DFT results

Compound & Symmetry & System & Functional & Remark & Result & experiment \\
\hline
cubic Laves phase YIr₂ & - & +1% biaxial strain in the (001) plane & GGA-PBEsol & - & volume per atom 17.7 Å³ per atom & unstrained YIr2 (Fd-3m): volume 17.58 Å³/atom (diffraction) \\
HfTiSi2O8 & I-4m2 & -1.2% biaxial strain in the (001) plane & GGA-PBE & - & volume per atom 10.3 Å³ per atom & - \\
rhombohedral copper indium sulfide (CuInS₂) & #166 & - & GGA-PBEsol & - & average vF 3.911 10⁵ m/s & - \\
rhombohedral titanium molybdenum nitride (Ti₄MoN₅) & #166 & -3% uniaxial strain along [0001] & GGA-PBEsol & - & electronic DOS in a window of about ±0.2 eV centered on the Fermi energy 0.435 states/eV per atom; E_strained − E_unstrained 9.816 meV per atom; σ (uniaxial, tension positive) -10.80 GPa & - \\
Mn3Co2Ni & P4/mmm & - & GGA-PBEsol & - & electronic DOS in a window of about ±0.2 eV centered on the Fermi energy 0.866 states/eV per atom; spin polarization near the Fermi level 52.59 %; largest atomic spin magnetic moment 3.061 μ_B & - \\
orthorhombic ordered Sn₀.₅Ge₀.₅O & #62 & - & r2SCAN+rVV10 & doubtful: it includes the strain energy of another functional's geometry & ΔEf -1.32 eV per atom & - \\
cubic magnesium zinc aluminum telluride (MgZnAl₄Te₈) & #216 & - & GGA-PBEsol & - & average electron effective mass 0.60 m_0 & - \\
rhombohedral titanium chromium carbide (TiCrC₂) & #166 & +3% uniaxial strain along [11-20] & GGA-PBE & doubtful & electronic DOS in a window of about ±0.2 eV centered on the Fermi energy 0.575 states/eV per atom; average vF 2.585 10⁵ m/s; E_strained − E_unstrained 11.16 meV per atom; σ (uniaxial, tension positive) 12.58 GPa & - \\
Sr4RuIrO8 & C2/m & - & GGA-PBEsol & - & ΔEf -2.13 eV per atom & - \\
Ba2SnTiO6 & P4/mmm & +4.5% biaxial strain in the (001) plane & PET-OMat-S (machine-learned potential) & - & E_strained − E_unstrained 43.86 meV per atom; average in-plane stress (tensile positive) 10.33 GPa & - \\
zinc-blende GaN & #216 & +1.2% biaxial strain in the (001) plane & GFN1-xTB (tight binding) & - & E_strained − E_unstrained 1.716 meV per atom; average in-plane stress (tensile positive) 1.745 GPa & - \\
K2CuSb & Cmcm & - & PET-OMAD-S (machine-learned potential) & - & volume per atom 31.3 Å³ per atom & - \\
CoNiGeSi & Pmc21 & - & LDA & - & electronic DOS in a window of about ±0.2 eV centered on the Fermi energy 0.351 states/eV per atom & - \\
rhombohedral ordered Ge₀.₁Si₀.₉ & #160 & - & GGA-PBEsol & - & average electron effective mass 0.26 m_0 & - \\
monoclinic niobium oxide (Nb₂O₅) & #10 & - & PBE0+D3(BJ) & - & calculated minimum direct band gap 4.583 eV & Nb2O5 (orthorhombic, Pbam): band gap 3.5 eV \\
HfTiTaN3 & P-3m1 & -0.75% biaxial strain in the (0001) plane & r²SCAN & - & calculated band gap Eg 0.00 eV & - \\